Formula, Symmetry, Case, Method, Remark, Result, measured
Mg2GeSiN4, I-4, at 5 GPa, PBEsol, without LO-TO splitting, top optical phonon 831 cm⁻¹, -
PbCdSeTe, R3m, at 8 GPa, RPBE, -, lowest optical phonon at the zone centre (negative if imaginary) 80.06 cm⁻¹, -
LuIn3, Pm-3m, -, r²SCAN, doubtful: it includes the strain energy of another functional's geometry, energy of formation -0.43 eV per atom, -
PaIr3, Pm-3m, "+2.4% biaxial strain in the (001) plane, other dimensions held", PET-MAD-S 1.6 (machine-learned potential), -, lowest optical phonon at the zone centre (negative if imaginary) 98.58 cm⁻¹, -
NaInO2, R-3m, "biaxial ε_∥ = +2.4%, (0001) plane", SevenNet-0 (machine-learned potential), -, "energy relative to the unstrained cell 11.22 meV/atom; mean in-plane stress, positive in tension 5.615 GPa", -
GaN, P-6m2, -, GFN1-xTB (tight binding), -, volume 11.7 Å³ per atom, GaN (P63mc): volume = 11.52 Å³/atom (diffraction)
TaRu3N4, P-3m1, -, RPBE, -, density of states within about 0.2 eV of the Fermi level 0.819 states/eV per atom; largest spin moment on one atom 0.000 μB, -
YScAlInN4, Cm, +2.4% uniaxial strain along [001], PET-MAD-S 1.6 (machine-learned potential), -, "energy relative to the unstrained cell 3.356 meV/atom; uniaxial stress, positive in tension 3.725 GPa", -
CdSn5O6, P4mm, -, PBEsol+D3(BJ), -, density of states within about 0.4 eV of the Fermi level 0.159 states/eV per atom, -
ZrSi2N4, R3m, "+3.6% biaxial strain in the (0001) plane, other dimensions held", PET-OMat-S (machine-learned potential), -, "energy relative to the unstrained cell 39.25 meV/atom; mean in-plane stress, positive in tension 14.77 GPa", -
AgGaO2, R-3m, lattice fixed to that of AgInO2, PET-MAD-S 1.6 (machine-learned potential), -, elastic constant C44 25.04 GPa; Poisson's ratio (Hill average) 0.378, -
SnO2, C222_1, -, LDA, -, mean electron mass 0.46 electron masses, SnO2 (P42/mnm): electron mass = 0.3 m_e (density-of-states)